Calculated properties

- NiTe (space group R3m), (41-50) surface, no spin: r²SCAN surface energy σ 0.52 J/m^2
- (11-20) HfPd3 surface (space group P6_3/mmc): r²SCAN surface energy σ 1.97 J/m^2
- (001) C11b Al2Fe surface: r²SCAN surface energy σ 1.60 J/m^2
- Th2N (space group R-3m): r²SCAN (remark: the magnetic order is undecided) magnetic moment 0.24 μB per atom
- BiMnPd6 (space group R-3m): r²SCAN calculated band gap E_g 0.00 eV
- La3O3(OH)Se (space group R-3m): G0W0 with spin-orbit coupling calculated band gap E_g 4.18 eV
- (121) AlAs4CuSi2 surface (space group I-4): r²SCAN surface energy σ 0.86 J/m^2
- (221) CsCl-type nickel monosilicide surface, spin polarisation off: r²SCAN (remark: perhaps lowered by a distortion) surface energy σ 0.44 J/m^2
- Mo8Ge8Si7As (space group I4mm): r²SCAN mean atomic volume 14.3 Å³/atom
- Ac3InN (space group Pm-3m): r²SCAN E_f -0.85 eV per atom
- IO7Ta3 (space group Cmcm): r²SCAN E_f -2.80 eV per atom
- Bi2Mg2Sr6Te5 (space group R-3m): r2SCAN+rVV10 E_f -1.61 eV per atom
- LiTa2Ru3 (space group P4/mmm): PBEsol shear modulus μ 95 GPa, elastic modulus 247 GPa
- zinc-blende cadmium selenide: r²SCAN magnetic moment 0.00 μB per atom
- AgRhS2 (space group R-3m): HSE06 calculated smallest direct gap 2.20 eV, calculated E_g (with SOC) 1.68 eV, calculated density 5.90 g/cm3, energy above the convex hull of competing phases -53 meV/atom
- AlCoTa2W6 (space group Cmmm): r²SCAN maximum on-site magnetic moment 1.00 μ_B, magnetisation μ_0M 0.00 T, abs(P(E_F)) 0.00 %, energy advantage of parallel spin alignment over the best alternative arrangement -29 meV per magnetic atom
- SrAl2O4 (space group P21), (10-2) surface: r2SCAN+rVV10 surface energy σ 1.58 J/m^2
- Ta2TeSe2 (space group P21/m): r²SCAN magnetic moment 0.00 μB per atom
- Cs5Ge3 (space group Amm2): r²SCAN maximum on-site magnetic moment 0.07 μ_B, magnetisation μ_0M 0.00 T, abs(P(E_F)) 0.00 %
- LaP2Pt6Sr (space group P-4m2): r²SCAN magnetic moment 0.00 μB per atom
- CsGeOF (space group Pna21): HSEsol calculated smallest direct gap 3.96 eV, calculated E_g (with SOC) 3.95 eV, calculated density 4.02 g/cm3, energy above the convex hull of competing phases 67 meV/atom
- CCa2O4 (space group Pnma): r²SCAN mean atomic volume 10.4 Å³/atom [experimental value: volume = 9.22 Å³/atom (diffraction)]
- NS2Ti2 (space group R-3m): r²SCAN calculated density 3.82 g/cm3, energy above the convex hull of competing phases 79 meV/atom, crystal binding energy relative to isolated atoms 5.61 eV per atom, electronic DOS g(E_F) 0.29 per eV per atom
- AlSb (space group F-43m), Zr on Al's site: the study of a defect in HSE06 (with r2SCAN+rVV10's lattice and size correction) zirconium donor binding energy below the conduction band edge with the HSE06 hybrid functional 0.89 eV, E_A − E_VBM of the defect (HSE06) 1.56 eV, depth of the deepest CTL from the closest band edge (HSE06 hybrid functional) 0.87 eV